First-principles data

We ran PBEsol on Ge₅Si₄C₃ (space group No. 6) and found that its volume is 16.3 Å³/atom.

We ran HSE06 on Zr₃Pb₂O₈ (space group No. 12) and found that its volume is 16.3 Å³/atom.

When Fe2Rh5Si (space group Pbam) is calculated with MACE-MPA-0 (machine-learned potential), the volume is 13.6 Å³/atom.

We ran PBEsol on Al₂In₂PAs₃ (space group No. 35) (+1.5% (001) biaxial strain) and found that its volume is 25.0 Å³/atom.

When PtMn₃ (space group No. 223) (120-degree spin ordering) is calculated with PBEsol, the volume is 12.1 Å³/atom. Experiment gives PtMn3 (Pm-3m) a volume of 14.08 Å³/atom (diffraction).

When Ba6MoWO12 (space group R-3) (+2% biaxial strain in the (10-10) plane) is calculated with PBEsol, the volume is 18.3 Å³/atom.

When 4H-Ag (space group P63/mmc) (-3% uniaxial strain along [0001]) is calculated with revTPSS, the volume is 16.5 Å³/atom. Measurements on unstrained Ag (P63/mmc) find a volume of 18.04 Å³/atom (diffraction).

We ran PBEsol on AlGaNi₂CoFeZr₂ (space group No. 25) and found that its volume is 13.6 Å³/atom.

When PtBaN (space group No. 131) is calculated with PBEsol, the volume is 20.3 Å³/atom.

When CaZnPH (space group P63mc) is calculated with MS-B86bl, the volume is 17.2 Å³/atom.

When Sn₂GePb (space group No. 122) (uniaxially strained by -0.75% along [001]) is calculated with r2SCAN, the volume is 33.2 Å³/atom.

When AlCsS₂ (space group No. 15) (uniaxially strained by -1.5% along [010]) is calculated with PET-OMAD-S (machine-learned potential), the volume is 29.8 Å³/atom.

When In₆Mg₂SrBa (space group No. 21) is calculated with PBEsol, the volume is 27.9 Å³/atom.

We ran r2SCAN on Ni₇Co (space group No. 187) and found that its volume is 10.6 Å³/atom.

When CdPbSe₂ (space group No. 156) is calculated with r2SCAN, the volume is 33.5 Å³/atom.

We ran PBEsol on CoCeGeH (space group No. 129) (-1.6% (110) biaxial strain) and found that its volume is 13.8 Å³/atom. Experimentally, unstrained CoCeGeH (P4/nmm) has a volume of 15.78 Å³/atom (diffraction).

We ran r2SCAN on Hf6Co4Cu5Au (space group Amm2) (at 16 GPa) and found that its volume is 14.2 Å³/atom.

When TaTiRuO₆ (space group No. 102) is calculated with PBEsol, the volume is 10.9 Å³/atom.

When Rh₃Ti₅ (space group No. 123) is calculated with PBEsol, the volume is 14.7 Å³/atom.

We ran HSE06+D3 on CaAt₂ (space group No. 164) and found that its volume is 44.8 Å³/atom.

When Na₂BeGeS₄ (space group No. 82) is calculated with HSE06, the volume is 20.8 Å³/atom.

We ran PBEsol on δ′-Ti2N (space group I41/amd) (+2.25% biaxial strain in the (110) plane) and found that its volume is 12.7 Å³/atom. In the lab, unstrained Ti2N (I41/amd) shows a volume of 12.58 Å³/atom (diffraction).

We ran MACE-MPA-0+D3(BJ) (machine-learned potential) on SiSe2 (space group P-3m1) (+2.25% biaxial strain in the (0001) plane) and found that its volume is 21.3 Å³/atom. In experiments on unstrained SiSe2 (Ibam), the volume is 28.25 Å³/atom (diffraction).

We ran MACE-MPA-0 (machine-learned potential) on AlTaHf (space group No. 194) and found that its volume is 18.1 Å³/atom.